DFT results

formula & symmetry & case & functional & remark & result & expt. \\
\hline
CsH₂AsO₄ & P2₁/m & uniaxial strain ∥ [100]: +1% & HSE06@PBE & - & calculated smallest direct gap 5.770 eV & - \\
rock-salt SnSb & - & ε_biax = +2% in the (001) plane & DFT (r2SCAN) & - & calculated density 6.657 g/cm3; ⟨dNN⟩ 3.057 Å; shortest Sb–X distance (X in the first shell) 3.057 Å; distance from antimony to the furthest atom in its first coordination sphere 3.132 Å; out-of-plane strain ε⊥ for the (001) orientation -0.431 % & unstrained SnSb (B1, Fm-3m): density = 6.94 g/cm³ \\
ZnGeSi₂O₇ & C2 & constrained to the ZnSnSi₂O₇ lattice & DFT-PBEsol & - & calculated smallest direct gap 2.577 eV & - \\
CoAu2Ag & C2/m & +0.8% uniaxial strain along [100] & DFT-PBEsol & - & mean atomic volume 16 Å³ per atom & - \\
gallium aluminum oxide GaAlO₃ & Cm & uniaxial strain ∥ [100]: +4.5% & GLLB-SC & - & effective mass of electrons 0.36 mₑ & - \\
Ti & P6/mmm & ε_biax = +3% in the (101̄0) plane & PET-OMAD-S (machine-learned potential) & without LO-TO splitting & highest phonon wavenumber at q = 0 (without LO–TO splitting) 203 cm^-1 & - \\
Cu₂CdSn intermetallic & P6̄m2 & - & DFT-PBEsol & - & mean atomic volume 18 Å³ per atom & - \\
delta′-Ti₂N & I4₁/amd & ε_biax = -1.6% in the (001) plane & GFN1-xTB (tight binding) & - & mean atomic volume 12 Å³ per atom & unstrained Ti2N (I41/amd): volume = 12.58 Å³/atom (diffraction) \\
LaCuOSe & P4/nmm & - & LDA (VWN) & - & directional harmonic mean hole mass ⟨1/mh*⟩⁻¹ 0.529 mₑ & LaCuOSe (P4/nmm): hole mass = 1.6 m_e (film, 1.7e+21 carriers per cm³, Mg-doped, degenerate, Drude analysis with Hall data, free-carrier absorption) \\
FeCoB2 & Pmc21 & -2.4% biaxial strain in the (001) plane & DFT-PBEsol & - & unit-cell parameter a 2.933 Å; lattice constant b 3.815 Å; c lattice constant 5.344 Å; calculated density 7.573 g/cm3; ⟨dNN⟩ 1.917 Å; shortest Fe–X distance (X in the first shell) 2.038 Å & - \\
InGa5Se4S2 & Cm & +2.4% biaxial strain in the (100) plane & MACE-MPA-0+D3(BJ) (machine-learned potential) & - & strain energy per atom 4.380 meV atom⁻¹; mean in-plane stress (negative in compression) 1.055 GPa & - \\
yttrium aluminum nitride Y₂AlN₃ & Immm & - & optB88-vdW & - & calculated energy band gap 0.7 eV & - \\
PbBrI & P3m1 & +1.6% biaxial strain in the (0001) plane & r²SCAN+rVV10 & - & mean atomic volume 39 Å³ per atom & - \\
cadmium mercury zinc sulfide CdHgZn₂S₄ & P1 & P1 ordering, 54% unlike pairs & HSE06@PBE & - & calculated energy band gap 2.0 eV & - \\
hafnium molybdenum sulfide HfMoS₄ & P6̄m2 & constrained to the WMoS₄ lattice & r²SCAN+D3(BJ) & doubtful & density of states within about 0.2 eV of the Fermi energy 0.079 states/eV per atom & - \\
rock-salt VN & Fm-3m & - & revPBE & - & density of states within about 0.2 eV of the Fermi energy 0.887 states/eV per atom & - \\
NbVNi₆ intermetallic & C2/m & - & DFT-PBEsol & - & enthalpy of formation -0.3 eV atom⁻¹ & - \\
Pt2CoRuSi4 & Pm & - & DFT-PBE & - & mean atomic volume 14 Å³ per atom & - \\
tantalum niobium carbide TaNb₂C₃ & P3̄m1 & - & SevenNet-0 (machine-learned potential) & - & enthalpy of formation -0.6 eV atom⁻¹ & - \\
strontium praseodymium manganese oxide SrPr₂Mn₃O₉ & C2/c & - & DFT (r2SCAN) & 4f levels left out & calculated band gap on the k-point mesh, which may exceed the true gap (0 if below 0.1 eV) 0.00 eV & - \\
GeSi₃ & R3m & - & DFT-PBEsol & - & mean atomic volume 21 Å³ per atom & - \\
niobium tungsten tantalum silicide NbW₂TaSi₅ & Cm & - & DFT-PBEsol & - & density of states within about 0.2 eV of the Fermi energy 0.395 states/eV per atom & - \\
SiGe₅N₈ & Pm & strained +2.25% in shear between [010] and [001] & TPSS & - & calculated energy band gap 2.2 eV & - \\
lead titanium tin oxide Pb₂TiSnO₆ & Pmm2 & - & DFT (r2SCAN) & - & effective mass of electrons 0.37 mₑ & - \\